Formula, Space group, Case, Theory, Result, experimental value
SnZrS3, Pnma, -, r2SCAN+rVV10, formation enthalpy -1.30 eV atom⁻¹, -
Bi16SrBa7O48, P-31m, -, hybrid DFT (HSE06), bandgap calculated with spin–orbit coupling (SOC) 2.83 eV, -
SnAu3Sr2, Pmm2, -, r2SCAN+rVV10, compression modulus 58 GPa, -
GaNi9Y2(110) surface, Cmmm, -, DFT (r2SCAN), γ_surf 1.97 J m⁻², -
Mn2MoP12, C2/c, -, r2SCAN+rVV10, V/N 14.4 A^3/atom, -
orthorhombic barium metaniobate(201) surface, C2221, -, DFT (r2SCAN), γ_surf 0.98 J m⁻², -
Ag6SiO8S, I41/amd, Bi_{Si} center, "r2SCAN, against HSE06's band edges", defect acceptor level above the valence band edge 0.08 eV; deepest defect level measured from the nearest band edge 0.08 eV, -
Rh2Cr2C, R-3m, -, DFT (r2SCAN), shear modulus G 145 GPa; Young's modulus 360 GPa, -
NbScSi, P4/nmm, -, revTPSS, formation enthalpy -0.71 eV atom⁻¹, -
TiZn2Ga, P4/mmm, -, DFT (r2SCAN), density 7.04 g/cm^3; E_hull (compound itself excluded from the hull) -28 meV atom⁻¹; energy of cohesion 2.99 eV atom⁻¹; density of states at the Fermi energy 0.34 per eV per atom, -
RhZn16Sn15As24N8, P1, -, DFT (r2SCAN), density 5.85 g/cm^3; E_hull (compound itself excluded from the hull) 120 meV atom⁻¹; energy of cohesion 3.00 eV atom⁻¹; density of states at the Fermi energy 0.03 per eV per atom, -
Sn2Al2Ba3, Immm, -, DFT-PBEsol, V/N 34.5 A^3/atom, volume 35.41 Å³/atom (diffraction)
GdMoO5, P21/c, -, DFT (r2SCAN), compression modulus 72 GPa, -
Ni3Na2O5, P-1, -, r2SCAN+U+rVV10, net magnetization 0.00 μB per atom, -
MgZnSe2, P-4m2, Ag on Mg's site, "r2SCAN+rVV10, against HSE06's band edges", defect acceptor level above the valence band edge 1.14 eV; deepest defect level measured from the nearest band edge 1.14 eV, -
Be4CaSrN4, P-3m1, -, DFT (r2SCAN), density 3.79 g/cm^3; E_hull (compound itself excluded from the hull) 193 meV atom⁻¹; energy of cohesion 4.88 eV atom⁻¹, -